Computed values

When monoclinic Cu4 Ge1 Sn1 Te6 in Cm is calculated with PET-MAD-S 1.6 (machine-learned potential), the cell volume per atom is 28 Å3/atom.

When the monoclinic Fe1 Ga1 Pt3 (1 0 0) surface in C2/c (8.7 Å thin film) is calculated with HSE06, the net magnetization is 0.8 μB/atom.

When tetragonal Bi2 Ca1 Rh1 in P4/nmm is calculated with r²SCAN, the density of states N(E) averaged over approximately E_F ± 0.4 eV is 0.575 states/eV per atom.

When Au substituting for Zn in Hf2PdZnGe2 in Pmc21 (1 in 4) is calculated with r2SCAN+SOC (remark: doubtful: it includes the strain energy of another functional's geometry), the substitution energy is -0.3 eV.

We ran SOGGA on a La dopant on a Gd site (La_Gd) in M-type gadolinium orthotantalate (substitution level 1/4) (remark: doubtful: it includes the strain energy of another functional's geometry) and found that its substitution energy is 0.1 eV.

When the tetragonal Ag4 Al1 (1 1 0) surface in I4/m (4.5 Å thin film) is calculated with r²SCAN, the E_surf is 1.1 J m-2.

We ran r²SCAN on a Ru dopant on an Ir site (Ru_Ir) (8-fold site) in tetragonal Al4 Ir2 Ni1 Pt1 in P4mm (substitution level 1/8) and found that its substitution energy is 0.1 eV.

When Y3SnTe2 in C2/m is calculated with r2SCAN+SOC, the density of states N(E) averaged over approximately E_F ± 0.4 eV is 0.331 states/eV per atom.

We ran HSE06 on the (11-20) surface of CdAlSbS in R3m (6.4 Å film) and found that its E_vac − E_VBM is 5.7 eV.

When Ga substituting for Si in Ge5Si in P31m (1 in 6) is calculated with r²SCAN, the a-axis lattice constant is 6.874 Å, the cell parameter along the c axis is 6.552 Å, the mean distance between the dopant and its 4 nearest neighbours is 2.428 Å and the per-atom volume change ΔV/V_0 is 0.338 %.

When monoclinic Cd1 Pb1 Rb4 Sn1 Zn1 in Cm is calculated with MACE-MPA-0 (machine-learned potential), the transverse acoustic velocity v_T in polycrystalline form is 1.154 km s⁻¹ and the Debye temperature from elastic wave velocities is 109.8 K.

We ran r²SCAN on triclinic In3 Te4 Tl1 Zr1 in P-1 and found that its ρ is 6.393 g/cm³, its avg. NN distance r_NN is 3.021 Å, its a-axis lattice constant is 7.624 Å, its cell length b is 8.616 Å, its cell parameter along the c axis is 9.823 Å and its mean bond length at the Tl site for 4-fold coordination is 3.373 Å.

When a Zn dopant on a Co site (Zn_Co) in L12 CoPt3 (substitution level 1/8) is calculated with SevenNet-l3i5 (machine-learned potential), the substitution energy is -0.9 eV.

When orthorhombic Cd1 Nb1 O6 V1 in Amm2 is calculated with r²SCAN (remark: doubtful), the effective mass of electrons is 2.66 m0.

We ran vdW-DF3-opt2 on a sheet of B2 O9 S2 and found that its E_vac − E_VBM is 9.7 eV.

We ran r²SCAN on trigonal Al1 Ga3 N3 P1 in P3m1 and found that its a-axis lattice constant is 3.316 Å and its cell parameter along the c axis is 21.93 Å.

We ran r²SCAN on the rhombohedral Au1 Pd2 Sn4 (10-11) surface in R-3m (3.7 Å thin film) and found that its E_surf is 0.7 J m-2.

We ran r²SCAN on tetragonal Ir1 Ru2 Sc3 in P4/mmm and found that its cell volume per atom is 16 Å3/atom.

We ran PBEsol on VNi2Al in P4/mmm and found that its density of states N(E) averaged over approximately E_F ± 0.2 eV is 0.926 states/eV per atom and its ⟨v_F⟩ is 3.216 10⁵ m/s.

We ran WC on monoclinic Bi1 La1 O9 Sc3 Y1 in Cm (remark: doubtful: it includes the strain energy of another functional's geometry) and found that its excess enthalpy over a mechanical mixture of Cm LaY2Sc3O9 and Cm LaBi2Sc3O9 is -2.315 meV per atom.

When tetragonal Fe1 Mn4 Ti5 in P4/mmm is calculated with r²SCAN (remark: doubtful), the net magnetization is 0.4 μB/atom.

We ran r²SCAN on a Ge dopant on an Al site (Ge_Al) (site 1 of 4) in monoclinic Al4 Ga4 N7 P1 in Pm (substitution level 1/8) and found that its a-axis lattice constant is 5.583 Å, its cell length b is 3.246 Å, its cell parameter along the c axis is 10.63 Å, its mean distance between the dopant and its 3 nearest neighbours is 2.017 Å and its per-atom volume change ΔV/V_0 is 0.865 %.

We ran r²SCAN on monoclinic Bi1 S2 Sc1 in C2/c and found that its cell volume per atom is 25 Å3/atom.

We ran HISS on the (100) surface of Ir2CuO6 in P42/mnm (4.5 Å film) (remark: doubtful: it includes the strain energy of another functional's geometry) and found that its E_surf is 1.6 J m-2.

When Mo substituting for Hf in 1T-HfSe2 in P-3m1 (1 in 9) is calculated with DD-RSH-CAM, the calculated maximum gap around the Fermi energy is 0.562 eV, the total spin moment per cell is 2.001 μ_B and the maximum spin magnetic moment on a single atom is 2.353 μ_B. Measurements on undoped HfSe2 (1T octahedral layered, P-3m1) find a band gap of 1.13 eV.

We ran r²SCAN on monoclinic B1 Ga2 Mn1 Ti1 Y2 in Cm and found that its B_0 is 81 GPa.

We ran r²SCAN on a Pd dopant on a Pt site (Pd_Pt) (site 1 of 2) in cubic Al16 Pt7 Ti6 in Fm-3m (substitution level 1/7) and found that its a-axis lattice constant is 12.15 Å, its mean distance between the dopant and its 8 nearest neighbours is 2.526 Å and its per-atom volume change ΔV/V_0 is -0.115 %.

We ran r²SCAN on rhombohedral Sn1 Te8 Ti4 in R-3m and found that its a-axis lattice constant is 7.692 Å and its cell parameter along the c axis is 22.89 Å.

We ran PET-MAD-S 1.6 (machine-learned potential) on monoclinic S4 Se2 Ti1 Zr2 in Cm (remark: doubtful: it includes the strain energy of another functional's geometry) and found that its E_f is -1.6 eV per atom.

We ran PBE0-1/3 on triclinic cupric tungstate in P-1 (remark: not the ground state; doubtful) and found that its calculated maximum gap around the Fermi energy is 4.856 eV. In the lab, it shows a band gap of 2.25 eV.

When monoclinic Ca1 Pb1 Sn1 Sr1 Te4 in P2/m is calculated with r2SCAN0, the calculated VBM–CBM gap is 2.5 eV.

We ran HSEsol on hexagonal Co1 Fe2 in P-6m2 (remark: doubtful: a missing or small moment may come from starting with too little spin, or none) and found that its density of states N(E) averaged over approximately E_F ± 0.2 eV is 0.934 states/eV per atom.